{"compound": "indium fluoride", "space_group": "Im-3, No. 204", "method": "DFT-r2SCAN", "principal component of the electric field gradient at the indium site [×10²¹ V/m²]": -0.137, "EFG asymmetry parameter η at the In site": 0.00, "absolute value of the nuclear quadrupole coupling constant of indium [MHz]": 2.56, "maximum indium nuclear quadrupole resonance (NQR) frequency [MHz]": 0.426, "principal component of the electric field gradient at the fluorine site [×10²¹ V/m²]": 12.8, "EFG asymmetry parameter η at the F site": 0.14}
{"compound": "As4HfNi2Pd2TiZr", "space_group": "Pm, No. 6", "method": "DFT-r2SCAN", "D(EF) with spin-orbit interaction [per eV per atom]": 0.18}
{"compound": "Ni9Cu2Ga", "space_group": "P4/mmm", "method": "DFT-r2SCAN", "CIELAB lightness L*": 84, "color coordinate a*": 0.00, "b* value": 3, "chroma in the CIE L*a*b* colour space": 3}
{"compound": "TiV2W", "space_group": "F-43m", "method": "DFT-r2SCAN", "reflectivity (450 nm) [%]": 53, "reflectivity (550 nm) [%]": 54, "reflectivity (633 nm) [%]": 55, "reflectivity (650 nm) [%]": 55}
{"compound": "(NH4)2Zn2P6O18·8H2O", "space_group": "P-1", "method": "r²SCAN+rVV10", "CB effective mass mn* within the layers [m0]": 0.51, "electron effective mass for density of states calculations [m0]": 0.51, "electron effective density of states (Nc) at 300 K [cm⁻³]": 9.1e+18, "CB1–CB2 separation [eV]": 1.68, "effective mass (holes) [m0]": 9.4, "in-plane hole effective mass m*h,∥ [m0]": 14}
{"compound": "Al10O19Si2", "space_group": "Pm, No. 6", "method": "DFT-r2SCAN", "calculated minimum direct energy gap [eV]": 4.44}
{"compound": "SrCa3Au2", "space_group": "C2/m", "method": "DFT-r2SCAN", "plasma frequency [eV]": 2.75, "rms electron group velocity at EF [×10⁵ m/s]": 3.74, "ρλ [×10⁻¹⁶ Ω m²]": 26.6, "lowest free-carrier plasma energy [eV]": 2.62, "highest plasma frequency ωp in any direction [eV]": 2.99, "resistivity scaling figure of merit ρλ for the best axis [×10⁻¹⁶ Ω m²]": 22.6}
{"compound": "Hf6Ti2Zr", "space_group": "P6/mmm, No. 191", "method": "DFT-r2SCAN", "net magnetization [μB per atom]": 0.00}
{"compound": "Co3Ga3Ge", "space_group": "R-3m", "method": "DFT-r2SCAN", "cobalt 3d occupation number per atom": 8.0, "barycentre of the filled part of the Co 3d band referenced to the Fermi energy [eV]": -1.99, "gallium 4s occupation number per atom": 1.1, "barycentre of the filled part of the Ga 4s band referenced to the Fermi energy [eV]": -7.66, "gallium 4p occupation number per atom": 2.2, "barycentre of the filled part of the Ga 4p band referenced to the Fermi energy [eV]": -4.62}
{"compound": "Y2MnPt4Al3", "space_group": "P-4m2", "method": "DFT-r2SCAN", "D(EF) with spin-orbit interaction [per eV per atom]": 0.48, "cohesive energy Ec including the spin-orbit interaction [eV/atom]": 5.38}
{"compound": "Cr4GaAl", "space_group": "P4/mmm", "method": "DFT-r2SCAN", "average atomic basin volume of chromium from Bader analysis [Å3]": 13.3, "average atomic basin volume of gallium from Bader analysis [Å3]": 15.5, "average atomic basin volume of aluminum from Bader analysis [Å3]": 11.9}
{"compound": "CMn2Si2Th2", "space_group": "C2/m, No. 12", "method": "DFT-r2SCAN", "net magnetization [μB per atom]": 0.00}
{"compound": "Al2Bi2Cs2O7", "space_group": "P-3m1, No. 164", "method": "DFT-r2SCAN", "absolute value of the nuclear quadrupole coupling constant of bismuth [MHz]": 515, "maximum bismuth nuclear quadrupole resonance (NQR) frequency [MHz]": 85.8, "principal component of the electric field gradient at the aluminum site [×10²¹ V/m²]": -0.34, "EFG asymmetry parameter η at the Al site": 0.00, "absolute value of the nuclear quadrupole coupling constant of aluminum [MHz]": 1.22, "maximum aluminum nuclear quadrupole resonance (NQR) frequency [MHz]": 0.365}
{"compound": "C10H8Cl2Cu2N2", "space_group": "P-1, No. 2", "method": "r²SCAN+rVV10", "electron effective mass for density of states calculations [m0]": 9.1, "electron effective density of states (Nc) at 300 K [cm⁻³]": 6.9e+20, "CB1–CB2 separation [eV]": 0.03, "density of states effective mass of holes [m0]": 18, "NV (300 K) [cm⁻³]": 1.9e+21, "energy offset between the first and second valence bands [eV]": 0.15}
{"compound": "H4K2O6Te", "space_group": "C2/c, No. 15", "method": "r²SCAN+rVV10 shifted to the HSE06 gap", "static refractive index n(0)": 1.59, "optical dielectric constant": 2.52, "refractive index at 589 nm": 1.60, "optical anisotropy Δn in the long-wavelength limit": 0.029, "birefringence (λ = 589 nm)": 0.028, "V-number": 54}
{"compound": "IrPt5Rh6", "space_group": "Immm, No. 71", "method": "DFT-r2SCAN", "enthalpy of formation [eV/atom]": -0.02}
{"compound": "CaF6Sn", "space_group": "Fm-3m, No. 225", "method": "DFT-r2SCAN", "bulk modulus [GPa]": 62}
{"compound": "quaternary Heusler CoMnNiSn", "method": "DFT-r2SCAN", "D(EF) [per eV per atom]": 0.22}
{"compound": "Co3Ni8", "space_group": "C2/m, No. 12", "method": "DFT-r2SCAN", "shear modulus [GPa]": 102, "Young's modulus (Y) [GPa]": 265, "lateral contraction ratio ν": 0.30, "D_calc [g/cm^3]": 9.23, "incompressibility K [GPa]": 221, "elastic anisotropy (universal index)": 1.8}
{"compound": "Al4Ba6O15Y2", "space_group": "P2/c, No. 13", "method": "DFT-r2SCAN", "atomic volume [Å³ per atom]": 15.7}
{"compound": "ClGdI2", "space_group": "C2/m, No. 12", "method": "r²SCAN+rVV10", "absolute value of the nuclear quadrupole coupling constant of iodine [MHz]": 238, "maximum iodine nuclear quadrupole resonance (NQR) frequency [MHz]": 71.4, "principal component of the electric field gradient at the chlorine site [×10²¹ V/m²]": -3.69, "EFG asymmetry parameter η at the Cl site": 0.53, "absolute value of the nuclear quadrupole coupling constant of chlorine [MHz]": 7.29, "maximum chlorine nuclear quadrupole resonance (NQR) frequency [MHz]": 3.81}
{"compound": "NiRh5Ti2", "space_group": "Pbam, No. 55", "method": "DFT-r2SCAN", "D(EF) [per eV per atom]": 0.69}
{"compound": "Au2PtSb6", "space_group": "P-31m, No. 162", "method": "r²SCAN+rVV10", "unscreened Drude plasma energy [eV]": 4.27, "lowest of the three principal unscreened plasma energies [eV]": 4.07, "first (lowest) plasmon energy [eV]": 15.70, "localized surface plasmon resonance quality factor −ε1/ε2 at 633 nm": 0.29, "fraction of incident sunlight absorbed by an opaque specimen [%]": 32, "visible transmittance T_vis at a film thickness of 10 nm [%]": 14}
{"compound": "Cl2H2Si", "space_group": "Fdd2, No. 43", "method": "r²SCAN+rVV10", "electron m* (∥ c) [m0]": 0.50, "electron effective mass me* along the a direction [m0]": 0.92, "electron effective mass along the b axis [m0]": 1.2}
{"compound": "Co6Ge6Mg", "space_group": "Immm, No. 71", "method": "DFT-r2SCAN", "wavelength of the reflectance dip [nm]": 410, "R_min at the reflectivity dip [%]": 39}
{"compound": "CLYB", "space_group": "R-3m, No. 166", "method": "r²SCAN+rVV10", "electron effective mass for density of states calculations [m0]": 2.0, "electron effective density of states (Nc) at 300 K [cm⁻³]": 7.3e+19, "CB1–CB2 separation [eV]": 0.03, "effective mass (holes) [m0]": 2.7, "density of states effective mass of holes [m0]": 2.3, "NV (300 K) [cm⁻³]": 8.8e+19}
{"compound": "GaLa4Si3", "space_group": "Pmm2, No. 25", "method": "DFT-r2SCAN", "average atomic basin volume of lanthanum from Bader analysis [Å3]": 26.0, "average atomic basin volume of gallium from Bader analysis [Å3]": 26.0, "average atomic basin volume of silicon from Bader analysis [Å3]": 27.4}
{"compound": "CoGa3Sn2Y3", "space_group": "P-62m, No. 189", "method": "DFT-r2SCAN", "plasma frequency [eV]": 2.90, "rms electron group velocity at EF [×10⁵ m/s]": 4.49, "ρλ [×10⁻¹⁶ Ω m²]": 28.1, "lowest free-carrier plasma energy [eV]": 2.86, "highest plasma frequency ωp in any direction [eV]": 2.97, "resistivity scaling figure of merit ρλ for the best axis [×10⁻¹⁶ Ω m²]": 25.4}
{"compound": "Cs3As2Br9", "space_group": "P-3m1", "method": "r²SCAN+rVV10", "shortest As–Br bond length [angstrom]": 2.51, "shortest Cs–Br bond length [angstrom]": 3.75}
{"compound": "BaPd", "space_group": "Cmcm, No. 63", "method": "DFT-r2SCAN", "enthalpy of formation [eV/atom]": -0.58}
{"compound": "CdSe4Yb2", "space_group": "Fd-3m, No. 227", "method": "r²SCAN+rVV10", "atomic volume [Å³ per atom]": 27.6, "observed": "volume = 27.36 Å³/atom (diffraction)"}
{"compound": "HfAs2O7", "space_group": "C2/c", "method": "DFT-r2SCAN", "effective mass of electrons [m0]": 0.55}